EuIrAl4Si2 (P4/mmm): calculated and measured properties

Lattice constant a. In the lab it is 4.194 Å (single crystal, 295 K, single-crystal X-ray diffraction). Calculations give 4.169 Å with DFT-PBEsol.